First-principles data

At the r²SCAN+rVV10 level, MnP-type RhSi shows an average volume per atom of 13.6 Å³/atom. Experimentally, RhSi (P21/c) has a volume of 13.04 Å³/atom (diffraction).
At the r²SCAN+rVV10 level, Al2SiTe (I-42d, tetragonal) shows an average volume per atom of 26.2 Å³/atom.
At the r2SCAN meta-GGA level, Ni17Zr2 (P6_3/mmc, hexagonal) shows an average volume per atom of 11.7 Å³/atom.
According to r²SCAN+U, NiAsO3 (P2_1/c, monoclinic) has an average volume per atom of 12.0 Å³/atom.